tetragonal MnFeVO<sub>4</sub> (No. 91) was studied in r²SCAN+U, where its E<sub>f</sub> equals -2.10 eV atom⁻¹.
PbSO3 (P21/m) was studied in DFT-r2SCAN, where its E<sub>f</sub> equals -1.40 eV atom⁻¹. Experiment gives PbSO3 (phase not stated) a formation enthalpy of -669.9 kJ/mol (298 K).
Within r²SCAN+rVV10, Bi8Te9 (R-3m) is found to have an E<sub>f</sub> of -0.24 eV atom⁻¹. In experiments on it, the formation enthalpy is -286.9 kJ/mol (powder, 298 K, EMF of concentration cells).
Within DFT-r2SCAN, orthorhombic CaFe<sub>2</sub>Se<sub>4</sub> (No. 65) is found to have an E<sub>f</sub> of -0.86 eV atom⁻¹.